Computed values

## LiCeClF4 (C2/m, no. 12)
r2SCAN results
volume: 17.2 Å³/atom

## La2B3C2 (Cmmm)
r2SCAN results
volume: 14.1 Å³/atom

## BaAu4In6 (P-6m2)
r2SCAN results
volume: 23.5 Å³/atom

## MgIrPdGa (F-43m, no. 216)
r2SCAN results
volume: 14.4 Å³/atom

## Cs2AtBr7 (I4/mmm, no. 139)
r2SCAN+rVV10 results
volume: 41.6 Å³/atom

## VC10N2H8F3 (I222)
r2SCAN+rVV10 results
volume: 9.7 Å³/atom
expt.: volume = 9.64 Å³/atom (150 K, diffraction)

## Ag3ZrCl2F6 (C2/m, no. 12)
r2SCAN results
volume: 17.5 Å³/atom

## FeNiGa2 (P4/mmm, no. 123)
r2SCAN results
volume: 12.4 Å³/atom

## Ca2La3Rh2 (C2/m)
r2SCAN results
volume: 30.5 Å³/atom

## La8MgGa2 (Immm, no. 71)
r2SCAN results
volume: 31.6 Å³/atom

## ordered Ba0.5Ca0.5ScF5 (I4/mmm, no. 139)
r2SCAN results
volume: 12.4 Å³/atom

## Cd(H2PO4)2·2H2O (P21/c)
r2SCAN+rVV10 results
volume: 9.4 Å³/atom